Cs4PbO3 (P21): calculated and measured properties

Volume
- lab: 29.84 Å³/atom (diffraction)
- calculated, r²SCAN+rVV10: 28.51 Å³/atom